## GeSbTe3 [R-3]
PET-OMat-S+D3(BJ) (machine-learned potential) results
volume per atom: 31.3 Å³ per atom

## Y2LaNO2 [P-3m1]
DFT-LDA results
density of states N(E) averaged over approximately E_F ± 0.2 eV: 0.254 states/eV per atom

## ordered Sr2.5Ca0.5GeO [I4/mmm]
r2SCAN meta-GGA results
density: 4.380 g/cm³
average distance from each atom to its closest neighbor: 2.675 Å
a: 7.113 Å
cell length c: 9.823 Å
Ca–neighbour distance averaged over the 2 closest atoms: 2.372 Å
Sr–neighbour distance averaged over the 2 closest atoms: 2.521 Å

## GaCuO2 [I-42d]
PET-OMAD-S (machine-learned potential) results
volume per atom: 11.6 Å³ per atom
experimental value: GaCuO2 (R-3m): volume 11.32 Å³/atom (diffraction)

## CdNi2Ba [R-3m]
r2SCAN meta-GGA results
remark: without LO-TO splitting
highest-frequency Γ mode without LO–TO splitting: 224 cm^-1

## Ga2AlN3 [P3m1], at 10 GPa
BLYP results
computed bandgap: 2.92 eV
experimental value: Ga2AlN3 (alloy, P63mc): band gap 4.09 eV (film, photoluminescence peak)

## HfMoTiC3 [P3m1]
PET-OMat-S (machine-learned potential) results
bulk modulus B_0: 167 GPa

## SnPtRh2 [P4/mmm]
r2SCAN meta-GGA results
min. optical phonon freq. at Γ (imag. as negative): 109.2 cm^-1
300 K lattice-scattering resistivity in the basal plane: 21.93 uOhm cm
phonon resistivity ρ_ph parallel to c at T = 300 K: 17.00 uOhm cm
EPC constant λ: 0.429
electron mean free path λ (300 K): 5.276 nm

## Al4CuRu [P3m1]
DFT (PBEsol) results
volume per atom: 14.6 Å³ per atom

## ScBr2I [C2/m]
HSE06+D3 results
computed bandgap: 3.67 eV

## LuLiC2O6 [R-3], +1.6% uniaxial deformation along [0001]
DFT (PBEsol) results
total energy per atom referenced to zero strain: 0.634 meV/atom
uniaxial stress σ (positive in tension): 1.211 GPa

## SnCuS3 [R-3]
r²SCAN-L results
density of states N(E) averaged over approximately E_F ± 0.2 eV: 0.701 states/eV per atom

## Ta2W5 [R-3m]
OFR2 results
density of states N(E) averaged over approximately E_F ± 0.2 eV: 0.374 states/eV per atom

## Ti5W [P4/mmm]
DFT (PBEsol) results
bulk resistivity × MFP, c direction: 12.39 10⁻¹⁶ Ω m²

## NiV [Pm-3m]
PBEsol+DMFT results
max. long-lived d moment (PM state): 0.864 μB
largest instantaneous d-shell magnetic moment: 2.103 μB
quasiparticle mass enhancement: 1.797

## BaP3 [C2/m]
HSE06 hybrid DFT results
computed minimum direct band gap: 1.333 eV